Formula, Space group, System, Theory, Remark, Result, observed
BaAlGeH, P3m1, -2% biaxial strain in the (0001) plane, BLYP, doubtful, orientationally averaged effective hole mass (harmonic average) 0.175 m0, -
Al₃BN₂P₂, "P4̄m2, no. 115", uniaxial strain ε = +0.8% along [001], MACE-MPA-0+D3(BJ) (machine-learned potential), -, V/N 12.7 Å3/atom, -
MoSi2-type PdTi₂, -, -, PBEsol, -, lattice parameter a 3.089 angstrom; lattice parameter c 9.778 angstrom; density 7.196 g/cm3; mean nearest-neighbor separation 2.710 angstrom, "a = 3.09, c = 10.04 Å (C11b)"
hcp Y, P63/mmc, +1.5% biaxial strain in the (11-20) plane, PBEsol, -, DOS within ~0.2 eV of EF 2.006 states/eV per atom; mean Fermi speed 2.509 10⁵ m/s; ħω_p (directional average) 3.995 eV; orientationally averaged ρλ figure of merit 10.11 10⁻¹⁶ Ω m²; total energy per atom referenced to zero strain 3.848 meV atom⁻¹; mean in-plane stress σ∥ (positive = tensile) 1.307 GPa, -
InN (indium mononitride), -, uniaxial strain ε = -0.5% along [0001], PBEsol, -, θD from the mean sound velocity 372.8 K, "unstrained InN (P63mc): Debye temperature 660 K (calorimetric, fit over narrow temperature range, heat capacity Debye fit)"
GeSiC2, R3m, +1% biaxial strain in the (0001) plane, GFN1-xTB (tight binding), -, total energy per atom referenced to zero strain 3.035 meV atom⁻¹; mean in-plane stress σ∥ (positive = tensile) 3.936 GPa, -
ZnTe (zinc telluride), -, +0.8% isotropic strain within the (001) plane, r2SCAN, -, V/N 28.8 Å3/atom, unstrained ZnTe (F-43m): volume 28.22 Å³/atom (diffraction)
Ru3Rh, Pm-3m, -, r2SCAN, doubtful, density 12.38 g/cm3, -
MoN₂Zr, "P4/nmm, no. 129", -, r2SCAN, -, density 8.092 g/cm3; mean nearest-neighbor separation 2.195 angstrom; lattice parameter a 3.114 angstrom; lattice parameter c 9.108 angstrom; average distance from the Mo site to its 6 nearest neighbors 2.221 angstrom, -
rock-salt strontium monosulfide, -, +1.5% [001]/[110] shear strain, PBEsol, -, Voigt-Reuss-Hill Poisson ratio ν_VRH 0.233; polycrystalline longitudinal elastic wave velocity vl 5.157 km/s; polycrystalline shear wave velocity 3.042 km/s; θD from the mean sound velocity 336.3 K, -
6H-SiC, P63mc, +2.4% biaxial strain in the (11-20) plane, GFN1-xTB (tight binding), -, V/N 11.7 Å3/atom, "unstrained SiC (6-layer polytype, P63mc): volume 10.36 Å³/atom (diffraction)"
F₃HNa₄, "Pm3̄m, no. 221", -, PET-OMAD-S (machine-learned potential), -, B0 38 GPa, -